DFT results

Sn<sub>4</sub>Se<sub>5</sub>S<sub>3</sub> [P1]
functional: r²SCAN
m<sub>e</sub>*: 0.30 m_e

tetragonal CsO<sub>2</sub>(1 0 0) surface, 6.7-Å-thick slab
functional: r²SCAN
D(E) averaged from about 0.2 eV below to about 0.2 eV above E<sub>F</sub>: 2.341 states/eV per atom

1T-HfSe<sub>2</sub>, Se-site Cl (Cl<sub>Se</sub>), 1 out of 18
functional: PBE+D3(BJ)
computed widest DOS gap near the Fermi level E<sub>F</sub>: 0.402 eV
computed HOMO-LUMO gap: 0.000 eV
measured: undoped HfSe2 (P-3m1): band gap = 1.13 eV

CdZnTe<sub>2</sub> [P3m1], (0001) biaxial strain, ε<sub>∥</sub> = -0.5%
functional: GGA-PBE
lattice parameter a: 4.474 Å
unit-cell edge length c: 7.503 Å

ZrCl<sub>3</sub> [P6<sub>3</sub>/mcm], neutral interstitial O (O<sub>i</sub>), 24-atom simulation cell, Zr-rich chemical potentials
functional: LDA
remark: doubtful: it includes the strain energy of another functional's geometry
E<sub>form</sub>: -3.42 eV

Ba<sub>2</sub>AlSb [Amm2]
functional: GGA-PBE
heat of formation: -0.63 eV/atom

tetragonal ZrO<sub>2</sub>(1 0 0) surface, 5.4-Å-thick slab
functional: HSE
computed smallest direct gap: 4.106 eV
measured: ZrO2 (tetragonal, P42/nmc): smallest direct gap = 5.87 eV (film, nanostructure, 5 nm layers in Al2O3 nanolaminate, Al2O3 absorption subtracted, optical transmission and reflection)

Ge
functional: LDA
mean atomic volume: 21.9 Å3/atom
measured: volume = 22.63 Å³/atom (diffraction)